First-principles data

PET-OMAD-S (machine-learned potential) predicts that Ti3Te [Cmcm] has a cell volume per atom of 18.0 Å³ per atom.

hybrid DFT (HSE06) gives fluorite-type PtIn₂ a bulk modulus K of 105 GPa.

MACE-MPA-0 (machine-learned potential) predicts that HfZrNi₄Si₄ [Cmmm] ((1,1) superlattice) has a Voigt–Reuss–Hill shear modulus of 79.47 GPa, an isotropic Young's modulus in the Voigt–Reuss–Hill (VRH) scheme of 204.5 GPa, a ν (Hill average) of 0.287, a longitudinal wave velocity of the polycrystalline aggregate of 5.961 km/s, a polycrystalline transverse sound velocity of 3.260 km/s and a θ_D from the mean sound velocity of 452.3 K.

PET-OMat-S (machine-learned potential) predicts that Y₂Ni₂Au [Cmmm] has a cell volume per atom of 19.3 Å³ per atom.

DFT (PBEsol) predicts that Ti2ZnN [R-3m] has a cell volume per atom of 12.7 Å³ per atom.

DFT (PBEsol) predicts that LuScMn2Ru2Ge4 [C222] has a cell volume per atom of 16.2 Å³ per atom.

r2SCAN+D3(BJ) predicts that Cu₆InSn [P4/nmm] ((2,2) superlattice) has an electronic DOS in a window of about ±0.4 eV centered on the Fermi energy of 0.246 states/eV per atom.

DFT (PBEsol) predicts that Nb₃Sb [Pm3̄n] has a cell volume per atom of 17.9 Å³ per atom. When it is measured, the volume is 18.19 Å³/atom (diffraction).